DFT results

compound	space group	case	method	result	measured
AcSbSe	P4/nmm	-	DFT-r2SCAN	formation energy per atom -1.75 eV/atom	-
TlAlTe2	I-42d	-	r2SCAN+rVV10	magnetic moment 0.00 μB/atom	-
Ga3AsO6	P-3	-	r2SCAN+D4	mass per unit volume 5.57 g/cm^3; formation energy with respect to competing phases 33 meV atom⁻¹	-
TiN	P63/mmc	-	DFT-r2SCAN	V/N 9.5 Å3/atom	TiN (Fm-3m): volume 9.49 Å³/atom (diffraction)
HfZrAsI2	P3m1	wavelength: 633, thickness: 10	DFT-r2SCAN	minimum ħω_p over polarizations 0.57 eV; reflectance R at λ = 633 nm 25 %; LSPR quality factor −ε′/ε″ (λ = 633 nm) 0.00; lightness in CIE L*a*b* colour space 59; a* value -5; CIELAB b* -1	-
CaLaN	R3m	-	r2SCAN+rVV10	formation energy per atom -0.97 eV/atom	-
Lu4CuTe8	Pm	-	r2SCAN+rVV10	ωp,max/ωp,mid 18.4	-
ThGeO4	I41/amd	-	DFT-r2SCAN	formation energy per atom -3.01 eV/atom	-